## monoclinic WO3 [P21/c], +2.4% biaxial strain in the (100) plane
PBEsol results
mean atomic volume: 14.2 Å³/atom
experiment: unstrained WO3 (P21/c): volume = 13.22 Å³/atom (diffraction)

## tetragonal PbCdTe₂ [I4/mcm]
r²SCAN results
mean atomic volume: 30.6 Å³/atom

## zinc-blende SiGe [F-43m]
rev-vdW-DF2 results
mean atomic volume: 22.0 Å³/atom

## L12 Ni₃Pt
LDA results
mean atomic volume: 11.3 Å³/atom

## monoclinic In₃PAsSb [Cm]
PBE results
mean atomic volume: 30.6 Å³/atom

## trigonal GaAl₂P₃ [P3m1]
PET-OMat-S (machine-learned potential) results
mean atomic volume: 20.9 Å³/atom

## rhombohedral AgCrSSe [R3m], at a pressure of 3 GPa
PBE results
mean atomic volume: 19.2 Å³/atom

## orthorhombic HfZrNbN₃ [Imm2], -0.8% (001) biaxial strain
PET-OMAD-S (machine-learned potential) results
mean atomic volume: 11.1 Å³/atom

## orthorhombic Pd₂GeSi [Pmn2₁], +0.75% (001) biaxial strain
r²SCAN results
mean atomic volume: 15.6 Å³/atom

## tetragonal Sc₆SnB₂Sb [P4/mmm]
PBEsol results
mean atomic volume: 19.3 Å³/atom

## Sr2MgWO6 [I4/m], -1% uniaxial strain along [001]
LDA results
mean atomic volume: 11.9 Å³/atom

## hexagonal TaVN₂ [P6̄]
PW91 results
mean atomic volume: 10.5 Å³/atom